First-principles data

We ran DFT (PBEsol) on a 2D form of ordered Hf0.5Zr0.5SnSe4 and found that its work function is 5.81 eV. We ran CHGNet 0.3.0 (machine-learned potential) on cubic GdPt4In (F-43m) ((001) plane strained biaxially by +1.5%, remaining dimensions unchanged) and found that its E_strain is 7.929 meV per atom and its average in-plane stress (tensile positive) is 4.406 GPa. We ran r2SCAN+D3(BJ) on monoclinic ordered SnPtS3.5Se0.5 (Cm) (-1.5% [100] uniaxial strain) and found that its volume is 21.5 Å3/atom. We ran DFT-LDA on tetragonal ordered Cs0.5K0.5F (P4/mmm) (remark: doubtful) and found that its harmonic mean of the directional hole effective masses is 1.672 m_e. When tetragonal ordered Sn0.5Ge0.25Si0.25 (P-4m2) (under 3 GPa) is calculated with DFT-LDA, the lowest zone-center optical phonon frequency (negative if imaginary) is 56.00 1/cm. We ran DFT (r2SCAN) on a 2D form of ZrNCl (strained +2.4% along both in-plane axes) and found that its ionization energy is 6.88 eV. We ran WC on monoclinic ordered Ta0.5Nb0.5VO5 (Pm) and found that its harmonic mean of the directional hole effective masses is 3.958 m_e. We ran DFT-LDA on rhombohedral CdPbSe2 (R-3m) and found that its G_Hill is 29.50 GPa, its VRH Young's modulus is 77.48 GPa, its single-crystal elastic constant C11 is 106.6 GPa, its single-crystal elastic constant C12 is 48.27 GPa and its single-crystal elastic constant C13 is 54.65 GPa. We ran DFT (PBE) on orthorhombic Zr2MoRu3Si3 (Amm2) (remark: doubtful: it includes the strain energy of another functional's geometry) and found that its E_form is -0.74 eV/atom. Measurements on unstrained CrVO4 (Cmcm) find a volume of 11.38 Å³/atom (diffraction). When orthorhombic CrVO4 (Cmmm) (-2% [001] uniaxial strain) is calculated with DFT (PBE), the volume is 9.7 Å3/atom. We ran DFT (r2SCAN) on cubic YNiSb (F-43m) and found that its harmonic mean of the directional hole effective masses is 0.229 m_e. We ran MACE-MPA-0 (machine-learned potential) on rhombohedral FeNiGe2O6 (R-3) (remark: not the ground state) and found that its G_Hill is 45.48 GPa, its VRH Young's modulus is 120.6 GPa, its single-crystal elastic constant C11 is 297.2 GPa, its single-crystal elastic constant C12 is 112.5 GPa, its single-crystal elastic constant C13 is 42.81 GPa and its single-crystal elastic constant C33 is 143.3 GPa. When hexagonal LaOs3Si2 (P6/mmm) (+2% [11-20] uniaxial strain) is calculated with DFT (PBEsol) (remark: doubtful), the DOS near EF (about ±0.2 eV) is 0.889 states/eV per atom and the E_strain is 3.313 meV per atom. When orthorhombic SrCaGe (Pnma) is calculated with HSE06@PBE, the calculated Eg^dir is 0.885 eV. When lisitsynite (KBSi2O6) is calculated with r2SCAN+D3(BJ)-ATM, the calculated Eg^dir is 6.304 eV. When MnP-type FeP (Pnma) ((001) in-plane biaxial strain of +1%) is calculated with PET-OMat-S (machine-learned potential) (remark: not the ground state), the E_strain is 2.738 meV per atom and the average in-plane stress (tensile positive) is 3.753 GPa.